{"formula": "W4TiMnSe12", "sg": "P-6", "xc": "DFT-r2SCAN", "bulk modulus [GPa]": 33}
{"formula": "anatase-type ZrO2", "sg": "I41/amd", "xc": "DFT-PBEsol", "bulk modulus [GPa]": 182, "lab value": "ZrO2 (phase not stated): bulk modulus = 212 GPa"}
{"formula": "Zr6ON5", "sg": "C2/m", "xc": "DFT-r2SCAN", "bulk modulus [GPa]": 248}
{"formula": "W4MoCrZn6Al12", "sg": "Pm", "xc": "r2SCAN+rVV10", "bulk modulus [GPa]": 162}
{"formula": "Bi4Zn3RhHf10Cs", "sg": "P4mm", "xc": "r2SCAN+rVV10", "bulk modulus [GPa]": 61}
{"formula": "Ho3BiS6", "sg": "Ia-3", "xc": "DFT-r2SCAN", "bulk modulus [GPa]": 69}
{"formula": "Ga2Si2O7", "sg": "P21/c", "xc": "DFT-r2SCAN", "bulk modulus [GPa]": 130}
{"formula": "Ag2S", "sg": "Fd-3m", "xc": "DFT-r2SCAN", "bulk modulus [GPa]": 72}
{"formula": "AlMg2AgSe4", "sg": "I-42m", "xc": "r2SCAN+rVV10", "bulk modulus [GPa]": 55}
{"formula": "Sn2HgYbP2", "sg": "P-3m1", "xc": "r2SCAN+rVV10", "bulk modulus [GPa]": 39}
{"formula": "AlIr4HfNaSi2", "sg": "P4/mmm", "xc": "DFT-r2SCAN", "bulk modulus [GPa]": 172}
{"formula": "CdTe", "xc": "r2SCAN+rVV10", "bulk modulus [GPa]": 42, "lab value": "bulk modulus = 42 GPa (zincblende, powder, high-pressure XRD)"}
{"formula": "Bi2SbSe3", "sg": "P-3m1", "xc": "r2SCAN+rVV10", "bulk modulus [GPa]": 35}
{"formula": "Ta5B2C4", "sg": "P63/mmc", "xc": "DFT-r2SCAN", "bulk modulus [GPa]": 334}
{"formula": "Al2Os2Ru4MgSi7", "sg": "P-1", "xc": "DFT-r2SCAN", "bulk modulus [GPa]": 201}
{"formula": "Nb2S", "sg": "Fmm2", "xc": "r2SCAN+D4", "bulk modulus [GPa]": 184}